Simulation summary

Formula; Space group; Case; Functional; Result; observed
IrCdIn (010) surface; Pmmm; -; r²SCAN; surface energy 1.0 J/m2; -
CoAl5; I4/mcm; -; r²SCAN+rVV10; "elongation of the equilibrium shape 1.07; flatness of the equilibrium shape 1; share of the equilibrium shape on its main form of face 25 %; mean surface energy of the equilibrium shape 1.58 J/m²; formation energy of a 5 nm particle -0.035 eV per atom; sphericity of the equilibrium shape 0.97"; -
RbInTe; Cmcm; -; r²SCAN+rVV10; "shear modulus 10 GPa; Young's modulus 27 GPa"; -
Fe₄CoAl; P4/mmm; -; r²SCAN; energy of formation -0.1 eV/atom; -
La7YAg8O16; P-1; -; r²SCANh; calculated band gap 4.0 eV; -
Ba₄Nb₁₄O₂₃ (310) surface; Cmmm; -; r²SCAN; surface energy 1.1 J/m2; -
β-indium(III) selenide; -; -; rev-vdW-DF2; volume 25 Å³/atom; volume = 27.85 Å³/atom (diffraction)
dehydroxylated pyrophyllite (Al2Si4O11); P-1; interstitial S; the study of a defect (r²SCAN+rVV10, against HSE06's band edges); "defect's formation energy in mid-gap, under the growth that favours it 2.41 eV; interstitial's formation energy in mid-gap, from its element 2.41 eV"; -
Ni₅SiP; P4/mmm; -; r²SCAN; "shear modulus 89 GPa; Young's modulus 236 GPa"; -
La₂C₂Se (101) surface; C2/c; -; the study of adsorption in HSE06 (starting from r²SCAN's structures); adsorption energy of H by HSE06 -0.12 eV; -
MgZnS₂; P-4m2; -; r²SCAN+rVV10; energy of formation -1.3 eV/atom; -
Na₄MgSi₂Se₆; C2; -; the study of doping limits (r²SCAN, against HSE06's band edges); "n-type doping limit below the conduction-band bottom 1.828 eV; p-type doping limit above the valence-band top 0.68 eV"; -
Zn4Ti5SnO16; Cm; -; evGW0; calculated band gap 5.0 eV; -
La4Cu3Si; Pm; -; r²SCAN; bulk modulus 53 GPa; -
LiCuIrO₄; Imma; -; r²SCAN; net moment 0.1 μB/atom; -
A15 Nb₃Te; -; -; r²SCAN; bulk modulus 177 GPa; -
Ti₄N; Pm-3m; -; r²SCAN; "largest atomic moment 0.69 μB; magnetisation 0.00 T; size of the spin polarisation at Fermi level 0.00 %; lead of parallel spins over the best other order -10 meV per magnetic atom"; -
In₅Sn₂Bi₅ (10-1) surface; C2/m; -; RPBE; surface energy 0.2 J/m2; -
Li₂MgSnS₄; Pmn2₁; -; derived from HSE06, and from the study of self-trapping (r²SCAN, with the carrier's self-interaction removed), with any spin-orbit correction; calculated band gap, with any spin-orbit shift, less the depth of the self-trapped hole's level 2.35 eV; -
Hg₃SeS₂ (33-1) surface; Cc; -; r²SCAN; surface energy 0.2 J/m2; -
CrCd₈Ge₇P₁₆; I-4; -; r²SCANh; "largest atomic moment 2.37 μB; magnetisation 0.03 T"; -
ScFe₁₀Si₂; Immm; -; r²SCAN; "density 6.76 g/cm³; energy above competing phases 31 meV/atom; cohesive energy 4.81 eV/atom; states at Fermi level 0.54 per eV per atom"; -
TiNiIr2; P4/mmm; -; r²SCAN; energy of formation -0.7 eV/atom; -
Mg₂ZnO₃; P-3m1; -; r²SCAN; "density-of-states mass of the electrons 0.34 mₑ; density-of-states mass of the holes 4.49 mₑ; electrons' least distance to the next band, among the states near their edge 3.25 eV; electron mass in the lightest direction 0.34 mₑ; electron mass in the heaviest direction 0.35 mₑ; distance from the electrons' edge to the other spin's 0.00 eV"; -